According to GGA-PBEsol, MnCoS2 in R-3m (+1% uniaxial strain along [0001]) has a net magnetic moment μ of 1.1 μ_B/atom.
At the GGA-PBE level, ScInN2 in R-3m (-0.5% biaxial strain in the (0001) plane) shows a min. optical phonon freq. at Γ (imag. as negative) of 98.24 cm⁻¹, an average electronic part of the relative permittivity of 9.924 and an isotropically averaged refractive index n(λ → ∞) of 3.150.
According to GGA-PBEsol, NiAs-type molybdenum mononitride in P63/mmc (+3% uniaxial strain along [11-20]) has a density of states N(E) averaged over approximately E_F ± 0.2 eV of 0.474 states/eV per atom, an average Fermi velocity of 6.800 10⁵ m/s, an energy relative to the unstrained structure of 12.77 meV/atom and a uniaxial stress (tension positive) of 14.08 GPa.
At the GGA-PBE level, CrFeCuGa in P4mm (at 12 GPa) shows a calculated band gap of 0.0 eV.
At the revTPSS level, VMn2 in P-3m1 shows a calculated band gap of 0.0 eV.
According to GGA-PBEsol, SnWO5 in I4mm has a calculated E_g (direct) of 2.253 eV.
According to TPSS, TiReFeNi in P4mm (remark: doubtful: it includes the strain energy of another functional's geometry) has a formation energy per atom of 0.0 eV/atom.
At the rev-vdW-DF2 level, a nanosheet of BiSbSe3 shows a calculated E_g (direct) of 1.099 eV.
At the SevenNet-l3i5 (machine-learned potential) level, CdHgZn2S4 in P3m1 (P3m1 order with 40% unlike pairs) shows a V/N of 23 Å^3/atom.
According to r²SCAN, Sn3Si3C2Ge4 in Pmm2 (-1% biaxial strain in the (100) plane) has a V/N of 20 Å^3/atom.
According to GGA-PBEsol, a nanosheet of TiPO3 has a work function of 4.5 eV.
According to PBE+D3, GaAl3N4 in Cm (+1% biaxial strain in the (001) plane, other dimensions held) has a hole eff. mass (directional harmonic avg.) of 0.723 m_0, an energy relative to the unstrained structure of 3.027 meV/atom and a mean in-plane stress (negative in compression) of 4.411 GPa.
In the lab, MgZnO2 (alloy, P63mc) shows a band gap of 4.5 eV (film). According to PBE0, MgZnO2 in R-3m (-1.5% uniaxial strain along [11-20]) has a calculated E_g (direct) of 4.826 eV.
At the GGA-PBE level, Na3Cu5O4 in Cm shows a V/N of 14 Å^3/atom.
At the DFT-LDA level, Ta2Nb3P5 in C2/m (remark: doubtful: it includes the strain energy of another functional's geometry) shows a formation energy per atom of -0.6 eV/atom.
According to vdW-DF2, CuSnO2 in P4mm has a V/N of 18 Å^3/atom.
At the GGA-PBE level, Co2Au2In3Al3 in Pm shows a calculated band gap of 0.0 eV.
At the MACE-MPA-0 (machine-learned potential) level, InSc2N3 in P-3m1 shows an incompressibility of 175 GPa.
According to GGA-PBEsol, LiAuS2 in Pnnm has a calculated density of 5.898 g/cm³, an average nearest-neighbor distance of 2.453 Å, a lattice constant a of 6.161 Å, a lattice parameter b of 6.943 Å and a lattice parameter c of 3.528 Å.
At the DFT-LDA level, Hf2ZrGeO8 in Amm2 (remark: doubtful: it includes the strain energy of another functional's geometry) shows a formation energy per atom of -3.3 eV/atom.
At the GGA-PBEsol level, Sn2Ge3SSe4 in Cm (-1% biaxial strain in the (001) plane) shows a calculated band gap of 0.0 eV.
At the r²SCAN level, CsLiCoF4 in P4/mmm shows a lattice constant a of 4.032 Å, a lattice parameter c of 6.908 Å, a calculated density of 4.064 g/cm³, an average nearest-neighbor distance of 2.159 Å, a minimum distance from Cs to its nearest neighbors of 3.225 Å and a first-shell Cs bond distance (max.) of 3.454 Å.
According to PET-OMAD-S (machine-learned potential), GeSi3O8 in C2/m (+1% biaxial strain in the (100) plane) has an energy relative to the unstrained structure of 2.824 meV/atom and a mean in-plane stress (negative in compression) of 5.378 GPa.
At the GGA-PBEsol level, Sr2HfTiO6 in P4/mmm (+1.5% uniaxial strain along [110]) shows a lattice constant a of 5.688 Å, a lattice parameter c of 4.021 Å, a calculated density of 6.352 g/cm³, an average nearest-neighbor distance of 2.144 Å, a minimum distance from Hf to its nearest neighbors of 2.011 Å and a first-shell Hf bond distance (max.) of 2.082 Å.
At the GGA-PBEsol level, Fe6PdPt in P4/mmm shows a net magnetic moment μ of 2.1 μ_B/atom.
According to r²SCAN, TaNbN2 in C2/m (-0.8% uniaxial strain along [100]) has a density of states N(E) averaged over approximately E_F ± 0.2 eV of 0.311 states/eV per atom, an energy relative to the unstrained structure of 0.669 meV/atom and a uniaxial stress (tension positive) of -2.392 GPa.
At the GGA-PBEsol level, CdZnO2 in P3m1 (at 20 GPa) shows a ΔV/V_0 of -12.55 %.
At the r²SCAN level, Sc4InN5 in R-3m (+1% biaxial strain in the (0001) plane) shows a hole eff. mass (directional harmonic avg.) of 0.555 m_0, an energy relative to the unstrained structure of 2.976 meV/atom and a mean in-plane stress (negative in compression) of 4.515 GPa.
According to GGA-PBEsol, Ga4Br7 in R-3m (+0.75% biaxial strain in the (0001) plane) has a V/N of 31 Å^3/atom.
In experiments on MnPdSb (C1b, F-43m), the saturation moment per atom is 1.32 μB. According to DFT-LDA, half-Heusler MnPdSb (spins ferromagnetic) has a net magnetic moment μ of 1.3 μ_B/atom.
According to GGA-PBE, AlGaSb2 in P-4m2 has a min. optical phonon freq. at Γ (imag. as negative) of 58.87 cm⁻¹.
According to GGA-PBE, SnSiGe2 in R3m (+3% biaxial strain in the (0001) plane, other dimensions held) has a density of states N(E) averaged over approximately E_F ± 0.2 eV of 0.069 states/eV per atom, an energy relative to the unstrained structure of 18.51 meV/atom and a mean in-plane stress (negative in compression) of 3.667 GPa.